DFT results

DFT (r2SCAN) gives YCu4Al2 (I4/mmm) an a-axis lattice constant of 6.354 angstrom, a length of lattice vector c of 5.108 angstrom, a density ρ of 6.394 g/cc, a nearest-neighbor distance averaged over all atoms of 2.509 angstrom, a shortest center-to-vertex distance in the Cu coordination polyhedron of 2.418 angstrom and a maximum distance from Cu to its first-shell neighbors of 3.073 angstrom.
DFT (r2SCAN) predicts that Hf2VSi2Ge (Cmmm) has an a-axis lattice constant of 3.752 angstrom, a b-axis lattice constant of 4.641 angstrom, a length of lattice vector c of 11.18 angstrom, a density ρ of 9.159 g/cc and a nearest-neighbor distance averaged over all atoms of 2.598 angstrom.
hybrid DFT (HSE06) gives ordered MgSe0.125Te0.875 (Fmm2) (+0.75% biaxial strain parallel to (100)) an a-axis lattice constant of 8.982 angstrom, a b-axis lattice constant of 18.23 angstrom, a length of lattice vector c of 12.87 angstrom, a density ρ of 3.679 g/cc, a nearest-neighbor distance averaged over all atoms of 2.735 angstrom and a shortest center-to-vertex distance in the Se coordination polyhedron of 2.615 angstrom.
DFT (r2SCAN) gives ZrPdF6 (R-3) an a-axis lattice constant of 5.307 angstrom, a length of lattice vector c of 14.80 angstrom, a density ρ of 4.301 g/cc, a nearest-neighbor distance averaged over all atoms of 2.037 angstrom, a shortest center-to-vertex distance in the Zr coordination polyhedron of 2.020 angstrom and a maximum distance from Zr to its first-shell neighbors of 2.020 angstrom.
DFT (r2SCAN) gives Sr2IrRhZn4 (Amm2) an a-axis lattice constant of 7.368 angstrom, a b-axis lattice constant of 4.182 angstrom, a length of lattice vector c of 11.06 angstrom, a density ρ of 7.131 g/cc, a nearest-neighbor distance averaged over all atoms of 2.682 angstrom and a shortest center-to-vertex distance in the Ir coordination polyhedron of 2.546 angstrom.
DFT (r2SCAN) gives BaMgCu2P2 (P-3m1) an a-axis lattice constant of 4.067 angstrom, a length of lattice vector c of 7.827 angstrom, a density ρ of 5.194 g/cc and a nearest-neighbor distance averaged over all atoms of 2.573 angstrom.
DFT (r2SCAN) predicts that Ga2Co3Mn (P-3m1) (P = 3 GPa) has an a-axis lattice constant of 4.006 angstrom, a length of lattice vector c of 9.842 angstrom, a density ρ of 9.012 g/cc, a nearest-neighbor distance averaged over all atoms of 2.422 angstrom, a shortest center-to-vertex distance in the Mn coordination polyhedron of 2.440 angstrom and a maximum distance from Mn to its first-shell neighbors of 2.508 angstrom.
DFT-PBEsol predicts that MnTaGe (P-62m) has an a-axis lattice constant of 6.417 angstrom, a length of lattice vector c of 3.531 angstrom, a density ρ of 12.21 g/cc and a nearest-neighbor distance averaged over all atoms of 2.475 angstrom.
As measured, BaTiO3 (Amm2) has a = 3.983, b = 5.675, c = 5.695 Å (diffraction, on the paper's own axes). As measured, BaTiO3 (tetragonal, P4mm) has a density of 6000 kg/m³, or 6 g/cm³. DFT-PBEsol gives orthorhombic perovskite barium titanate an a-axis lattice constant of 3.955 angstrom, a b-axis lattice constant of 5.654 angstrom, a length of lattice vector c of 5.671 angstrom, a density ρ of 6.107 g/cc and a nearest-neighbor distance averaged over all atoms of 2.072 angstrom.
As measured, C8H32N4O16P4 (I-4) at ambient pressure has a = 10.746, c = 10.071 Å (diffraction structure refinement). r²SCAN+D3(BJ) predicts that C8H32N4O16P4 (I-4) (P = 2 GPa) has an a-axis lattice constant of 10.15 angstrom, a length of lattice vector c of 9.865 angstrom, a density ρ of 1.842 g/cc, a nearest-neighbor distance averaged over all atoms of 1.168 angstrom, a shortest center-to-vertex distance in the N coordination polyhedron of 1.032 angstrom and a maximum distance from N to its first-shell neighbors of 1.041 angstrom.
DFT (r2SCAN) predicts that CoPtNi5 (R3m) has an a-axis lattice constant of 2.555 angstrom, a length of lattice vector c of 42.91 angstrom, a density ρ of 11.25 g/cc and a nearest-neighbor distance averaged over all atoms of 2.472 angstrom.
hybrid DFT (HSE06) gives K2HfHF5 (Amm2) (at 4 GPa) an a-axis lattice constant of 3.310 angstrom, a b-axis lattice constant of 10.89 angstrom, a length of lattice vector c of 6.349 angstrom, a density ρ of 5.117 g/cc, a nearest-neighbor distance averaged over all atoms of 2.192 angstrom and a shortest center-to-vertex distance in the F coordination polyhedron of 2.055 angstrom.
DFT-PBEsol gives MgZnSSe (R3m) (+1% biaxial strain in the (10-10) plane) an a-axis lattice constant of 3.978 angstrom, a length of lattice vector c of 19.74 angstrom, a density ρ of 3.661 g/cc, a nearest-neighbor distance averaged over all atoms of 2.390 angstrom, a shortest center-to-vertex distance in the S coordination polyhedron of 2.333 angstrom and a maximum distance from S to its first-shell neighbors of 2.444 angstrom.
DFT-PBEsol gives Ti6CrSb2 (Amm2) (-1% uniaxial strain along [001]) an a-axis lattice constant of 3.385 angstrom, a b-axis lattice constant of 12.68 angstrom, a length of lattice vector c of 7.184 angstrom, a density ρ of 6.275 g/cc, a nearest-neighbor distance averaged over all atoms of 2.625 angstrom and a shortest center-to-vertex distance in the Sb coordination polyhedron of 2.811 angstrom.
DFT (r2SCAN) predicts that double perovskite strontium yttrium tantalate has an a-axis lattice constant of 5.816 angstrom, a b-axis lattice constant of 5.889 angstrom, a length of lattice vector c of 10.08 angstrom, a density ρ of 6.354 g/cc, a nearest-neighbor distance averaged over all atoms of 2.128 angstrom and an angle β between the conventional lattice vectors a and c of 125.0 degrees.
DFT (r2SCAN) predicts that Al5Cu2Ni2Rh (P4mm) has an a-axis lattice constant of 2.940 angstrom, a length of lattice vector c of 14.47 angstrom, a density ρ of 6.403 g/cc, a nearest-neighbor distance averaged over all atoms of 2.514 angstrom, a shortest center-to-vertex distance in the Ni coordination polyhedron of 2.468 angstrom and a maximum distance from Ni to its first-shell neighbors of 2.940 angstrom.